TmTe3 (Cmcm): theory against experiment

### Volume
| source | value | notes |
|---|---|---|
| PBE | 31.29 Å³/atom | calculated |
| rev-vdW-DF2 | 29.33 Å³/atom | calculated |
| optB86b-vdW | 29.28 Å³/atom | calculated |
| r²SCAN+rVV10 | 29.26 Å³/atom | calculated |
| expt. | 28.79 Å³/atom | 300 K, diffraction |